Relaxed structures from a DFT study of interstitial Ag in HfSiO4 (I41/amd)

They can include metastable forms and reference structures, such as a clean host or a free molecule. Learned potentials proposed many of the starting structures, and made any amorphous part.

A periodic cell (AgHf16O64Si16, charge +1), relaxed in r2SCAN with forces of up to 0.34 eV/Å left:
97
Lattice="6.5812 -6.5812 5.9708 6.5812 6.5812 5.9708 -6.5812 -6.5812 5.9708" pbc="T T T"
Ag 1.571 0.067 2.219
O -1.202 -1.668 2.632
O 1.226 -1.983 2.715
Si -0.026 -1.728 3.751
Hf 3.369 1.71 3.769
O 3.302 -0.43 4.114
O 3.372 -2.872 4.151
O 0.042 -0.428 4.737
O -0.07 -2.883 4.87
Hf 0.006 -4.943 5.222
Si 3.303 -1.639 5.217
O -2.055 -4.87 5.577
O 2.063 -4.933 5.633
O 4.478 -4.924 5.608
O 2.08 1.637 5.604
O 4.501 1.65 5.639
O -4.508 -4.979 5.71
O 2.071 -1.658 6.278
O 4.51 -1.605 6.301
Si -3.209 -4.908 6.697
Si 3.279 -4.933 6.712
Hf 0 -1.65 6.724
Hf 6.584 -1.599 6.701
Si 3.273 1.641 6.716
Hf 6.512 4.852 6.671
O -0.016 -6.152 7.136
O 6.299 -6.039 7.131
O -0.001 -3.717 7.149
O 6.491 -3.631 7.078
O 6.589 0.434 7.123
O 6.543 2.837 7.092
O -2.955 -6.158 7.738
O 3.283 -6.15 7.79
O -3.269 -3.729 7.813
O 3.285 -3.715 7.787
O 3.275 0.427 7.795
O 3.273 2.863 7.786
Hf -3.135 -8.385 8.21
Hf 3.291 -8.222 8.217
Si -0.001 -4.935 8.211
Si 6.399 -4.753 8.208
Hf 3.291 -1.647 8.208
Si 6.58 1.644 8.204
O -1.155 -8.264 8.614
O 1.247 -8.209 8.614
O -1.221 -1.628 8.629
O 1.218 -1.631 8.62
O 5.358 -1.639 8.63
O 7.793 -1.638 8.627
O -1.192 -4.9 9.324
O 1.209 -4.944 9.292
O 5.279 -4.844 9.34
O 7.687 -4.666 9.283
O 5.361 1.644 9.266
O 7.796 1.662 9.281
Si 0.051 -8.228 9.701
Hf 3.245 -4.938 9.717
Si 0.003 -1.629 9.697
Si 6.576 -1.635 9.705
Hf 3.295 1.643 9.693
Hf 9.867 1.626 9.709
O 3.284 -9.447 10.112
O 3.298 -7.013 10.115
O 3.253 -2.865 10.114
O 9.883 -2.847 10.117
O 3.301 -0.428 10.138
O 9.865 -0.427 10.117
O 0.033 -9.441 10.765
O 0.007 -7.003 10.766
O -0.008 -2.857 10.774
O 6.569 -2.836 10.807
O 0.006 -0.438 10.812
O 6.576 -0.419 10.784
Hf -0.027 -11.495 11.177
Si 3.295 -8.231 11.193
Hf 0.008 -4.944 11.195
Hf 6.556 -4.91 11.211
Si 3.283 -1.659 11.2
Si 9.856 -1.634 11.193
O 4.503 -4.971 11.623
O 2.066 -4.943 11.62
O 2.075 -8.234 12.269
O 4.51 -8.22 12.275
O 2.072 -1.663 12.3
O 4.515 -1.723 12.268
O 11.07 -1.661 12.268
O 8.651 -1.64 12.27
Si 3.29 -4.988 12.687
Hf 6.599 -1.643 12.675
O 6.595 -6.154 13.084
O 6.601 -3.727 13.104
O 3.27 -6.185 13.773
O 3.328 -3.781 13.774
Hf 3.283 -8.226 14.169
Si 6.593 -4.949 14.18
O 5.371 -4.957 15.255
O 7.799 -4.949 15.274

A periodic cell (AgHf16O64Si16, charge +3), relaxed in r2SCAN with forces of up to 0.43 eV/Å left:
97
Lattice="6.5812 -6.5812 5.9708 6.5812 6.5812 5.9708 -6.5812 -6.5812 5.9708" pbc="T T T"
O 1.251 -1.754 2.588
O -1.184 -1.933 2.746
Hf 3.333 1.635 3.725
Si 0.193 -1.851 3.772
O 3.289 -2.881 4.134
O 3.288 -0.445 4.125
O 0.039 -0.471 4.672
O 0.132 -2.949 4.895
Hf 0.01 -5.006 5.236
Si 3.298 -1.659 5.209
O -4.522 -4.988 5.638
O 2.087 -4.984 5.622
O -2.073 -4.933 5.627
O 2.091 1.611 5.641
O 4.518 1.625 5.631
O 4.547 -4.93 5.667
O 4.515 -1.668 6.289
O 2.069 -1.623 6.284
Hf 6.652 4.843 6.628
Si -3.288 -4.945 6.708
Si 3.291 -4.93 6.696
Hf 6.596 -1.597 6.677
Si 3.309 1.593 6.705
Hf 0.015 -1.693 6.776
O 6.714 -3.662 7.016
O -0.002 -6.174 7.122
O 6.588 0.431 7.112
O 6.571 2.846 7.115
O -0.002 -3.74 7.157
O 6.601 -6.145 7.279
O -3.293 -6.159 7.791
O 3.279 -6.169 7.792
O -3.297 -3.721 7.781
O 3.225 -3.729 7.794
O 3.323 0.403 7.794
O 3.282 2.81 7.782
Hf 3.119 -8.38 8.149
Hf -3.246 -8.24 8.189
Si -0.03 -4.962 8.202
Si 6.772 -4.745 8.151
Hf 3.308 -1.635 8.181
Si 6.593 1.628 8.207
O -1.22 -8.221 8.592
O 1.18 -8.217 8.59
O 5.382 -1.677 8.595
O 7.816 -1.658 8.612
O -1.2 -1.639 8.618
O 1.228 -1.631 8.626
Ag 5.209 -6.595 8.934
O 5.395 -4.671 9.171
O -1.222 -4.961 9.293
O 1.177 -4.964 9.296
O 7.832 -4.85 9.33
O 7.815 1.633 9.27
O 5.381 1.65 9.288
Si -0.029 -8.219 9.682
Hf 3.117 -4.801 9.734
Si 6.594 -1.654 9.676
Si 0.01 -1.632 9.701
Hf 3.308 1.612 9.707
Hf 9.877 1.631 9.674
O 3.226 -9.455 10.09
O 3.32 -7.014 10.088
O 9.926 -2.872 10.122
O 3.28 -2.832 10.103
O 3.323 -0.424 10.093
O 9.906 -0.436 10.116
O -0.003 -9.442 10.728
O -0.001 -7.008 10.762
O 0.018 -2.87 10.768
O 6.574 -2.872 10.768
O 6.588 -0.457 10.771
O 0.001 -0.436 10.815
Hf 0.009 -11.484 11.104
Si 3.303 -8.259 11.19
Hf -0.02 -4.959 11.197
Si 9.911 -1.652 11.193
Si 3.308 -1.615 11.18
Hf 6.65 -4.871 11.261
O 4.518 -4.963 11.526
O 2.077 -4.913 11.604
O 4.552 -8.261 12.223
O 8.656 -1.694 12.249
O 2.09 -1.631 12.247
O 2.09 -8.193 12.252
O 4.518 -1.647 12.253
O 11.098 -1.64 12.332
Si 3.33 -4.952 12.662
Hf 6.557 -1.646 12.657
O 6.584 -6.161 13.049
O 6.599 -3.732 13.09
O 3.324 -6.168 13.739
O 3.342 -3.73 13.733
Hf 3.301 -8.232 14.176
Si 6.59 -4.965 14.16
O 5.379 -4.96 15.242
O 7.809 -4.966 15.233

A periodic cell (AgHf16O64Si16, charge -1), relaxed in r2SCAN with forces of up to 0.27 eV/Å left:
97
Lattice="6.5812 -6.5812 5.9708 6.5812 6.5812 5.9708 -6.5812 -6.5812 5.9708" pbc="T T T"
O 1.238 -1.816 2.656
O -1.205 -1.656 2.653
Si 0.028 -1.684 3.729
Hf 3.255 1.69 3.749
O 3.215 -2.783 4.082
O 3.262 -0.392 4.127
O 0.03 -2.88 4.833
O 0.047 -0.452 4.789
Si 3.287 -1.616 5.211
Hf 0.17 -4.945 5.267
O 4.449 -4.468 5.369
O -1.901 -4.874 5.627
O -4.32 -4.762 5.608
O 2.095 1.653 5.646
O 4.517 1.651 5.645
O 2.22 -5.04 5.685
O 2.097 -1.659 6.321
O 4.524 -1.611 6.267
Si 3.603 -5.015 6.742
Si -3.09 -4.814 6.695
Hf 6.601 -1.656 6.722
Hf 0.023 -1.641 6.717
Si 3.303 1.638 6.731
Hf 6.427 4.801 6.699
O 5.239 -5.703 7.023
Ag -5.241 -6.355 7.1
O 6.624 0.408 7.132
O 6.587 2.809 7.122
O 0.026 -6.161 7.173
O 0.077 -3.716 7.155
O 6.569 -3.642 7.157
O -3.092 -6.096 7.759
O -3.198 -3.669 7.826
O 3.411 -3.748 7.81
O 3.309 0.412 7.797
O 3.288 2.855 7.808
O 3.072 -6.166 7.878
Si 6.416 -4.988 8.134
Hf -3.251 -8.285 8.227
Hf 3.261 -8.193 8.242
Si 0.022 -4.93 8.235
Hf 3.313 -1.685 8.202
Si 6.602 1.608 8.222
O -1.211 -8.248 8.649
O 1.215 -8.247 8.626
O -1.199 -1.635 8.608
O 5.376 -1.608 8.626
O 1.238 -1.633 8.667
O 7.819 -1.615 8.655
O -1.212 -4.92 9.299
O 1.203 -4.89 9.343
O 7.75 -4.807 9.33
O 5.384 1.628 9.269
O 7.821 1.641 9.301
O 5.361 -4.922 9.401
Si 0.017 -8.225 9.71
Hf 3.287 -4.944 9.7
Si -0.009 -1.626 9.713
Si 6.587 -1.631 9.713
Hf 3.33 1.661 9.701
Hf 9.893 1.692 9.699
O 3.335 -9.415 10.099
O 3.323 -2.863 10.099
O 9.86 -2.836 10.12
O 9.926 -0.408 10.135
O 3.292 -7.001 10.154
O 3.31 -0.416 10.161
O 0.061 -9.423 10.788
O 0.015 -6.998 10.767
O -0.054 -2.863 10.779
O 6.554 -2.828 10.809
O -0.098 -0.433 10.818
O 6.594 -0.413 10.794
Hf -0.125 -11.463 11.227
Si 3.312 -8.228 11.209
Hf 0.009 -4.95 11.19
Hf 6.598 -4.922 11.163
Si 3.321 -1.67 11.187
Si 9.823 -1.631 11.196
O 2.08 -4.917 11.624
O 4.526 -4.947 11.639
O 2.1 -8.232 12.292
O 4.537 -8.231 12.273
O 2.087 -1.758 12.252
O 4.515 -1.659 12.29
O 11.004 -1.697 12.306
O 8.613 -1.64 12.263
Si 3.305 -4.945 12.688
Hf 6.583 -1.654 12.695
O 6.65 -6.167 13.082
O 6.619 -3.723 13.108
O 3.282 -6.16 13.759
O 3.323 -3.73 13.77
Hf 3.305 -8.19 14.193
Si 6.635 -4.958 14.171
O 5.381 -4.984 15.191
O 7.822 -4.961 15.281

A periodic cell (AgHf16O64Si16, charge -2, atomic moments summing to 0.8 μB), relaxed in r2SCAN with forces of up to 0.21 eV/Å left:
97
Lattice="6.5812 -6.5812 5.9708 6.5812 6.5812 5.9708 -6.5812 -6.5812 5.9708" pbc="T T T"
Ag 1.406 0.166 1.322
O 1.158 -2.076 2.669
O -1.235 -1.651 2.663
Si 0.005 -1.729 3.732
Hf 3.263 1.693 3.735
O 3.214 -2.778 4.093
O 3.233 -0.372 4.14
O 0.075 -0.465 4.762
O -0.027 -2.885 4.88
Si 3.28 -1.607 5.207
Hf 0.169 -4.945 5.27
O 4.464 -4.476 5.359
O -4.33 -4.779 5.601
O -1.911 -4.844 5.601
O 4.511 1.644 5.638
O 2.092 1.666 5.648
O 2.223 -5.024 5.687
O 2.095 -1.659 6.326
O 4.518 -1.599 6.264
Si 3.618 -5.009 6.73
Si -3.095 -4.79 6.681
Hf 6.601 -1.654 6.713
Hf 0.022 -1.638 6.717
Si 3.303 1.642 6.727
Hf 6.463 4.785 6.722
O 5.252 -5.689 7.025
O 6.629 0.396 7.135
O 6.56 2.774 7.09
O 0.034 -6.146 7.163
O 0.074 -3.706 7.17
O 6.562 -3.619 7.175
O -3.003 -6.029 7.757
O 3.42 -3.746 7.801
O -3.208 -3.632 7.807
O 3.311 0.415 7.793
O 3.293 2.859 7.803
O 3.084 -6.162 7.867
Si 6.427 -4.984 8.13
Hf -3.31 -8.261 8.212
Hf 3.26 -8.189 8.234
Si 0.024 -4.926 8.236
Hf 3.319 -1.682 8.198
Si 6.607 1.601 8.221
O -1.202 -8.211 8.637
O 1.219 -8.243 8.626
O -1.191 -1.605 8.619
O 5.377 -1.598 8.625
O 1.242 -1.627 8.67
O 7.821 -1.61 8.665
O -1.199 -4.902 9.31
O 1.213 -4.894 9.335
O 7.755 -4.747 9.342
O 5.383 1.634 9.26
O 7.816 1.616 9.311
O 5.369 -4.93 9.401
Si 0.011 -8.221 9.704
Hf 3.295 -4.946 9.692
Si 0.002 -1.612 9.727
Si 6.583 -1.628 9.716
Hf 3.326 1.66 9.704
Hf 9.905 1.714 9.688
O 3.327 -9.412 10.102
O 3.288 -6.998 10.15
O 3.347 -2.869 10.075
O 9.877 -2.831 10.123
O 3.306 -0.423 10.149
O 9.923 -0.4 10.139
O 0.066 -9.417 10.787
O 0.017 -6.993 10.765
O -0.062 -2.865 10.768
O 6.538 -2.824 10.814
O -0.051 -0.429 10.846
O 6.583 -0.412 10.799
Si 3.31 -8.222 11.208
Hf 0.007 -4.949 11.184
Hf 6.601 -4.923 11.155
Si 3.309 -1.682 11.175
Si 9.83 -1.624 11.201
Hf -0.077 -11.473 11.281
O 2.082 -4.928 11.607
O 4.524 -4.95 11.636
O 2.061 -1.837 12.193
O 2.098 -8.225 12.289
O 4.534 -8.207 12.274
O 4.502 -1.653 12.276
O 11.013 -1.682 12.307
O 8.608 -1.641 12.258
Si 3.297 -4.948 12.684
Hf 6.558 -1.649 12.707
O 6.658 -6.163 13.066
O 6.614 -3.722 13.106
O 3.269 -6.17 13.748
O 3.299 -3.749 13.768
Hf 3.306 -8.177 14.2
Si 6.63 -4.959 14.169
O 5.372 -5.014 15.171
O 7.828 -4.959 15.265

A periodic cell (AgHf16O64Si16, atomic moments summing to 0.8 μB), relaxed in r2SCAN with forces of up to 0.27 eV/Å left:
97
Lattice="6.5812 -6.5812 5.9708 6.5812 6.5812 5.9708 -6.5812 -6.5812 5.9708" pbc="T T T"
Ag 1.547 0.068 2.213
O -1.205 -1.657 2.642
O 1.217 -2.116 2.748
Si -0.01 -1.732 3.749
Hf 3.357 1.682 3.75
O 3.364 -0.428 4.147
O 3.38 -2.874 4.156
O 0.04 -0.438 4.756
O -0.096 -2.876 4.89
Hf -0.003 -4.935 5.222
Si 3.32 -1.646 5.222
O 2.053 -4.929 5.634
O 4.461 -4.907 5.59
O -2.063 -4.847 5.562
O 2.075 1.628 5.606
O 4.499 1.643 5.644
O -4.503 -4.973 5.691
O 2.079 -1.661 6.277
O 4.516 -1.624 6.32
Si -3.211 -4.919 6.698
Si 3.274 -4.933 6.705
Hf 0.003 -1.645 6.72
Hf 6.587 -1.596 6.704
Si 3.271 1.636 6.714
Hf 6.548 4.87 6.701
O -0.002 -6.143 7.13
O 6.231 -6.001 7.096
O 6.504 -3.62 7.082
O 6.59 0.435 7.128
O 6.529 2.831 7.084
O -0.007 -3.71 7.156
O -2.857 -6.142 7.717
O 3.275 -6.151 7.785
O -3.285 -3.728 7.807
O 3.281 -3.718 7.781
O 3.274 0.424 7.797
O 3.269 2.86 7.784
Hf -3.183 -8.343 8.207
Hf 3.298 -8.225 8.206
Si -0.007 -4.933 8.213
Si 6.402 -4.756 8.207
Hf 3.294 -1.65 8.207
Si 6.577 1.65 8.204
O -1.156 -8.245 8.607
O 1.252 -8.202 8.618
O -1.215 -1.624 8.634
O 1.222 -1.629 8.619
O 5.362 -1.634 8.634
O 7.797 -1.631 8.632
O -1.189 -4.886 9.333
O 1.21 -4.946 9.288
O 5.272 -4.851 9.339
O 7.665 -4.622 9.311
O 5.354 1.65 9.262
O 7.786 1.64 9.289
Si 0.043 -8.218 9.696
Hf 3.244 -4.942 9.712
Si 0.01 -1.626 9.703
Si 6.579 -1.63 9.71
Hf 3.289 1.641 9.698
Hf 9.861 1.637 9.702
O 3.282 -9.442 10.106
O 3.302 -7.014 10.116
O 3.279 -2.873 10.09
O 9.886 -2.854 10.117
O 3.304 -0.436 10.139
O 9.87 -0.427 10.121
O 0.028 -9.433 10.761
O 0.01 -6.999 10.771
O 0.003 -2.857 10.768
O 6.558 -2.823 10.819
O 0.02 -0.43 10.811
O 6.573 -0.412 10.784
Hf -0.037 -11.493 11.183
Si 3.297 -8.232 11.193
Hf -0.001 -4.93 11.195
Hf 6.557 -4.906 11.204
Si 3.295 -1.68 11.191
Si 9.867 -1.64 11.195
O 4.499 -4.968 11.626
O 2.065 -4.948 11.614
O 2.077 -8.236 12.269
O 4.505 -8.218 12.282
O 2.08 -1.746 12.263
O 4.522 -1.728 12.26
O 11.079 -1.656 12.272
O 8.652 -1.644 12.266
Si 3.283 -4.983 12.69
Hf 6.59 -1.638 12.683
O 6.591 -6.154 13.088
O 6.601 -3.726 13.104
O 3.265 -6.19 13.769
O 3.314 -3.785 13.78
Hf 3.289 -8.23 14.18
Si 6.591 -4.947 14.179
O 5.37 -4.958 15.253
O 7.799 -4.945 15.269

A periodic cell (AgHf16O64Si16, charge +2, atomic moments summing to 0.9 μB), relaxed in r2SCAN with forces of up to 0.33 eV/Å left:
97
Lattice="6.5812 -6.5812 5.9708 6.5812 6.5812 5.9708 -6.5812 -6.5812 5.9708" pbc="T T T"
Ag 1.643 0.218 1.527
O -1.22 -1.717 2.649
O 1.221 -1.729 2.659
Si -0.014 -1.673 3.743
Hf 3.355 1.688 3.788
O 3.269 -0.436 4.089
O 3.329 -2.872 4.161
O 0.016 -2.866 4.83
O -0.014 -0.414 4.771
Hf 0.046 -4.938 5.209
Si 3.284 -1.625 5.221
O 2.082 -4.944 5.64
O 4.493 -4.93 5.625
O -2.001 -4.813 5.555
O 2.073 1.633 5.606
O 4.499 1.64 5.643
O -4.458 -4.913 5.723
O 2.068 -1.633 6.296
O 4.506 -1.607 6.292
Si 3.287 -4.935 6.728
Si -3.112 -4.794 6.68
Hf 0 -1.649 6.729
Hf 6.581 -1.62 6.715
Si 3.268 1.638 6.717
Hf 6.449 4.776 6.688
O -0.016 -6.151 7.131
O 0.003 -3.714 7.148
O 6.511 -3.692 7.096
O 6.595 0.411 7.123
O 6.573 2.811 7.111
O 6.238 -6.112 7.21
O -2.945 -6.113 7.729
O 3.303 -6.149 7.808
O -3.229 -3.695 7.839
O 3.286 -3.714 7.794
O 3.271 0.429 7.802
O 3.267 2.858 7.79
Hf 3.274 -8.224 8.23
Si 0.001 -4.936 8.211
Hf 3.285 -1.648 8.208
Si 6.589 1.609 8.21
Hf -3.162 -8.391 8.255
Si 6.388 -4.789 8.252
O -1.178 -8.261 8.632
O 1.232 -8.211 8.622
O 5.357 -1.66 8.63
O 7.792 -1.654 8.625
O -1.219 -1.612 8.648
O 1.217 -1.629 8.642
O 7.746 -4.91 9.198
O -1.203 -4.928 9.316
O 1.206 -4.946 9.298
O 5.368 1.627 9.26
O 7.805 1.642 9.286
O 5.287 -4.809 9.386
Si 0.038 -8.228 9.708
Hf 3.238 -4.936 9.732
Si 6.577 -1.651 9.707
Si 0.002 -1.625 9.719
Hf 3.313 1.649 9.666
Hf 9.865 1.616 9.721
O 3.266 -9.448 10.118
O 3.299 -7.011 10.124
O 3.256 -2.863 10.116
O 9.848 -2.862 10.131
O 9.862 -0.432 10.13
O 3.31 -0.412 10.16
O 0.02 -9.444 10.776
O 0.005 -7.013 10.778
O -0.034 -2.871 10.781
O 6.608 -2.871 10.788
O 0.013 -0.435 10.85
O 6.568 -0.434 10.786
Hf -0.062 -11.475 11.147
Si 3.291 -8.23 11.201
Hf 0.007 -4.965 11.189
Hf 6.551 -4.938 11.246
Si 3.302 -1.662 11.196
Si 9.831 -1.646 11.2
O 4.499 -4.957 11.649
O 2.063 -4.941 11.625
O 2.075 -8.236 12.282
O 4.51 -8.237 12.28
O 2.065 -1.687 12.286
O 4.507 -1.721 12.289
O 11.047 -1.68 12.277
O 8.638 -1.63 12.287
Si 3.278 -4.975 12.7
Hf 6.596 -1.645 12.682
O 6.593 -6.153 13.104
O 6.599 -3.725 13.116
O 3.271 -6.171 13.788
O 3.293 -3.769 13.795
Hf 3.287 -8.202 14.19
Si 6.596 -4.944 14.19
O 5.368 -4.944 15.265
O 7.793 -4.95 15.298

A periodic cell (AgHf16O64Si16, charge -5), relaxed in r2SCAN with forces of up to 0.11 eV/Å left:
97
Lattice="6.5812 -6.5812 5.9708 6.5812 6.5812 5.9708 -6.5812 -6.5812 5.9708" pbc="T T T"
O 1.239 -1.738 2.662
Si -0.204 -1.59 3.624
Hf 3.414 1.592 3.666
O -1.867 -1.983 3.824
O 3.299 -2.906 4.142
O 3.297 -0.465 4.116
O 0.162 -2.899 4.776
O 0.121 -0.494 4.872
Hf 0.063 -4.978 5.174
Si 3.324 -1.681 5.198
O 2.157 -5.067 5.569
O -4.435 -4.999 5.586
O 4.512 -4.971 5.631
O -2.047 -4.842 5.559
O 2.107 1.559 5.645
O 4.533 1.6 5.609
O 4.572 -1.642 6.226
O 2.156 -1.656 6.318
Hf 0.061 -1.723 6.639
Si -3.231 -4.975 6.667
Hf 6.679 -1.642 6.683
Si 3.319 1.59 6.694
Hf 6.642 5.019 6.72
Si 3.272 -5.169 6.872
O -0.185 -6.178 6.988
O 6.908 -6.062 6.977
O 6.689 -3.707 7.014
O 0.179 -3.8 7.08
O 6.649 0.446 7.093
O 6.582 2.882 7.162
O -3.203 -6.214 7.717
O -3.213 -3.785 7.772
O 3.324 -3.712 7.751
O 3.337 0.398 7.781
O 3.323 2.812 7.771
O 1.989 -5.759 7.939
Hf -3.328 -8.286 8.197
Si 0.324 -5.06 8.153
Hf 3.373 -1.694 8.165
Si 6.621 1.634 8.196
Hf 3.129 -8.324 8.253
Ag 4.929 -6.393 8.323
Si 6.601 -4.796 8.283
O 1.084 -8.227 8.532
O 5.409 -1.486 8.51
O -1.298 -8.227 8.647
O 7.824 -1.776 8.585
O -1.183 -1.746 8.588
O 1.264 -1.666 8.633
O -1.077 -5.071 9.204
O 7.962 -4.959 9.245
O 5.394 1.637 9.256
O 7.851 1.574 9.251
O 5.903 -3.64 9.393
O 1.132 -4.506 9.541
Si -0.062 -8.218 9.682
Hf 3.115 -4.902 9.682
Si 6.561 -1.978 9.664
Si 0.018 -1.673 9.676
Hf 3.288 1.655 9.683
Hf 9.929 1.585 9.765
O 2.729 -9.537 10.108
O 2.955 -6.965 10.146
O 9.906 -2.937 10.118
O 3.322 -2.834 10.078
O 9.961 -0.516 10.087
O 3.335 -0.411 10.127
O -0.028 -9.44 10.733
O 0.054 -6.995 10.746
O 6.514 -0.581 10.682
O -0.005 -0.42 10.713
O -0.056 -2.811 10.832
Si 3.412 -8.309 11.03
O 7.104 -2.817 11.038
Hf 6.653 -4.916 11.094
Hf 0.03 -11.521 11.192
Hf 0.008 -4.873 11.209
Si 9.953 -1.712 11.2
Si 3.334 -1.645 11.168
O 4.537 -4.965 11.508
O 2.091 -4.89 11.694
O 4.551 -1.751 12.222
O 2.177 -8.256 12.268
O 4.528 -8.297 12.276
O 11.162 -1.85 12.259
O 2.132 -1.679 12.251
O 8.77 -1.518 12.315
Hf 6.605 -1.637 12.619
Si 3.376 -4.967 12.67
O 6.568 -6.226 13.105
O 6.536 -3.768 13.123
O 3.382 -6.191 13.739
O 3.381 -3.759 13.758
Hf 3.316 -8.273 14.11
Si 6.576 -5.005 14.157
O 7.81 -5.02 15.213
O 5.381 -4.976 15.26

A periodic cell (AgHf16O64Si16, charge -5, atomic moments summing to 1.4 μB), relaxed in r2SCAN with forces of up to 0.23 eV/Å left:
97
Lattice="6.5812 -6.5812 5.9708 6.5812 6.5812 5.9708 -6.5812 -6.5812 5.9708" pbc="T T T"
Ag 1.645 0.293 1.492
O 1.226 -1.998 2.711
O -1.207 -1.652 2.656
Hf 3.222 1.663 3.565
Si 0.026 -1.692 3.731
O 3.264 -2.786 4.095
O 3.333 -0.383 4.122
O 0.058 -0.453 4.783
O -0.029 -2.875 4.869
Si 3.297 -1.608 5.198
Hf 0.125 -4.956 5.295
O 4.519 -4.543 5.334
O -1.983 -4.952 5.52
O -4.333 -4.585 5.495
O 2.109 1.618 5.622
O 2.246 -4.993 5.661
O 4.6 1.575 5.864
O 2.082 -1.675 6.291
O 4.503 -1.604 6.292
Si -3.126 -5.023 6.744
Si 3.645 -5.031 6.694
Hf -0.003 -1.68 6.722
Hf 6.591 -1.657 6.715
Si 3.277 1.609 6.742
Hf 6.548 4.902 6.743
O 5.29 -5.749 7.024
O 0.198 -6.182 7.097
O 6.635 2.825 7.128
O -0.117 -3.762 7.155
O 6.495 -3.622 7.201
O 6.69 0.389 7.167
O -3.204 -3.622 7.724
O 3.092 -6.182 7.826
O 3.409 -3.763 7.77
O 3.206 0.388 7.823
O 3.218 2.847 7.809
O -1.998 -5.749 7.902
Hf -3.257 -8.263 8.183
Hf 3.29 -8.21 8.21
Si -0.354 -5.032 8.23
Si 6.417 -5.022 8.181
Hf 3.294 -1.681 8.202
Si 6.611 1.623 8.217
O -1.16 -8.282 8.614
O 1.249 -8.257 8.647
O 1.209 -1.675 8.634
O -1.211 -1.605 8.633
O 5.346 -1.583 8.632
O 7.791 -1.644 8.647
O 5.354 1.636 9.214
O 1.045 -4.993 9.263
O 7.794 1.643 9.341
O 5.274 -4.952 9.405
O 7.623 -4.585 9.431
Hf 3.166 -4.956 9.63
O -1.228 -4.542 9.59
Si 0.031 -8.233 9.714
Si -0.006 -1.607 9.727
Si 6.561 -1.635 9.706
Hf 3.296 1.675 9.735
Hf 9.899 1.698 9.688
O 3.406 -9.37 10.057
O 3.271 -6.986 10.134
O 3.32 -2.874 10.055
O 9.817 -2.833 10.088
O 3.233 -0.453 10.141
O 9.91 -0.412 10.136
O 0.055 -9.415 10.807
O -0.038 -6.994 10.759
O 0.027 -2.786 10.831
O 6.466 -2.788 10.839
O -0.042 -0.383 10.804
O 6.602 -0.405 10.762
Si 3.311 -8.216 11.189
Hf -0.025 -4.884 11.206
Hf 6.574 -4.907 11.161
Si 3.265 -1.692 11.193
Si 9.842 -1.651 11.182
Hf 0.069 -11.498 11.36
O 2.078 -4.937 11.555
O 4.518 -4.945 11.683
O 2.082 -8.226 12.249
O 2.065 -1.997 12.214
O 8.624 -1.676 12.25
O 4.526 -8.165 12.263
O 4.497 -1.652 12.269
O 11.033 -1.7 12.282
Si 3.262 -4.959 12.679
Hf 6.582 -1.63 12.687
O 6.668 -6.194 13.073
O 6.657 -3.734 13.086
O 3.181 -6.192 13.729
O 3.235 -3.757 13.767
Hf 3.282 -8.238 14.178
Si 6.595 -4.972 14.153
O 5.271 -5.006 15.03
O 7.763 -4.963 15.273

A periodic cell (AgHf16O64Si16, charge -4, atomic moments summing to 0.8 μB), relaxed in r2SCAN with forces of up to 0.19 eV/Å left:
97
Lattice="6.5812 -6.5812 5.9708 6.5812 6.5812 5.9708 -6.5812 -6.5812 5.9708" pbc="T T T"
Ag 1.646 0.272 1.498
O 1.215 -1.945 2.702
O -1.211 -1.648 2.662
Hf 3.269 1.696 3.615
Si 0.013 -1.711 3.743
O 3.241 -2.781 4.086
O 3.287 -0.377 4.092
O 0.045 -0.464 4.783
O -0.027 -2.89 4.867
Si 3.278 -1.596 5.185
Hf 0.123 -4.965 5.295
O 4.5 -4.492 5.357
O -2.003 -4.952 5.545
O -4.365 -4.694 5.537
O 2.076 1.629 5.642
O 2.241 -5.008 5.654
O 4.532 1.582 5.757
O 2.074 -1.661 6.288
O 4.496 -1.593 6.268
Si 3.627 -5.026 6.701
Hf -0.004 -1.683 6.732
Hf 6.583 -1.638 6.703
Si 3.267 1.614 6.74
Hf 6.538 4.873 6.74
Si -3.114 -4.993 6.792
O 5.28 -5.739 7.007
O 0.198 -6.184 7.092
O 6.604 2.816 7.133
O -0.102 -3.762 7.15
O 6.502 -3.607 7.173
O 6.643 0.399 7.155
O -3.207 -3.606 7.748
O 3.093 -6.185 7.831
O 3.392 -3.763 7.774
O 3.241 0.39 7.818
O 3.258 2.846 7.809
O -1.987 -5.741 7.919
Si 6.405 -4.987 8.138
Hf -3.243 -8.294 8.179
Hf 3.284 -8.215 8.216
Si -0.336 -5.025 8.224
Hf 3.294 -1.686 8.191
Si 6.604 1.616 8.226
O -1.166 -8.278 8.61
O 1.246 -8.255 8.639
O 1.216 -1.663 8.635
O 5.349 -1.598 8.622
O 7.793 -1.63 8.638
O -1.205 -1.595 8.654
O 1.05 -5.007 9.27
O 5.368 1.628 9.252
O 7.806 1.637 9.325
O 5.292 -4.949 9.382
O 7.649 -4.68 9.396
Hf 3.168 -4.968 9.631
O -1.209 -4.492 9.569
Si 0.029 -8.223 9.702
Si 0.011 -1.597 9.737
Si 6.565 -1.64 9.698
Hf 3.304 1.656 9.745
Hf 9.9 1.701 9.701
O 3.37 -9.397 10.083
O 3.279 -7.001 10.132
O 3.322 -2.891 10.052
O 9.81 -2.828 10.104
O 3.244 -0.467 10.143
O 9.92 -0.405 10.145
O 0.062 -9.412 10.789
O -0.048 -6.987 10.751
O 0.045 -2.781 10.839
O 6.498 -2.811 10.816
O 0.002 -0.377 10.83
O 6.594 -0.418 10.763
Si 3.306 -8.222 11.198
Hf -0.027 -4.881 11.195
Hf 6.566 -4.923 11.155
Si 3.277 -1.716 11.181
Si 9.844 -1.64 11.193
Hf 0.02 -11.467 11.304
O 4.503 -4.952 11.645
O 2.066 -4.948 11.571
O 2.079 -1.972 12.218
O 2.078 -8.211 12.257
O 4.524 -8.18 12.271
O 8.627 -1.675 12.257
O 11.038 -1.695 12.285
O 4.501 -1.648 12.262
Si 3.268 -4.966 12.67
Hf 6.589 -1.634 12.682
O 6.632 -6.191 13.081
O 6.617 -3.734 13.088
O 3.23 -6.183 13.742
O 3.271 -3.767 13.765
Hf 3.289 -8.219 14.189
Si 6.607 -4.966 14.156
O 5.345 -4.997 15.144
O 7.798 -4.951 15.255
